{"compound": "ZrGe2Te4", "space_group": "Cmmm", "method": "r2SCAN+rVV10", "volume [Å³/atom]": 29.2}
{"compound": "C49O", "space_group": "R3m", "method": "DFT-HSE06", "volume [Å³/atom]": 5.6}
{"compound": "intermetallic Nb3Ir3Pt2", "space_group": "P42/n", "method": "DFT-r2SCAN", "volume [Å³/atom]": 15.5}
{"compound": "RbNbTe2", "space_group": "P63/mmc", "method": "DFT-r2SCAN", "volume [Å³/atom]": 29.7}
{"compound": "Cd31Te32 (cadmium telluride)", "space_group": "P-43m", "system": "NM calculation", "method": "DFT-r2SCAN", "volume [Å³/atom]": 35.3}
{"compound": "Cu3AsTe4", "space_group": "I-42m", "method": "DFT-r2SCAN", "volume [Å³/atom]": 26.5}
{"compound": "trivanadium silicide", "space_group": "P42/n", "system": "NM calculation", "method": "DFT-r2SCAN", "volume [Å³/atom]": 13.3, "measured": "V3Si (Pm-3n): volume 13.30 Å³/atom (diffraction)"}
{"compound": "Ca3Cd(O2)4", "space_group": "P2", "method": "DFT-r2SCAN", "volume [Å³/atom]": 12.6}
{"compound": "Zr2Ge2PS", "space_group": "P4/nmm", "method": "DFT-r2SCAN", "volume [Å³/atom]": 17.9}
{"compound": "La3Al5O12 garnet", "method": "DFT-HSE06", "volume [Å³/atom]": 11.9}
{"compound": "AgNiF3", "space_group": "Pnma", "method": "DFT-r2SCAN", "volume [Å³/atom]": 12.0}
{"compound": "Ca2Hf2Al6C7 (calcium hafnium aluminum carbide)", "space_group": "P-3m1", "method": "DFT-r2SCAN", "volume [Å³/atom]": 13.4}